{"compound": "V2CO", "space_group": "R-3m", "method": "PBE", "average volume per atom [A^3/atom]": 9.3}
{"compound": "Cs1 Cu2 I3", "space_group": "Cmcm", "method": "PBE", "average volume per atom [A^3/atom]": 38.7, "observed": "volume = 35.30 Å³/atom (diffraction)"}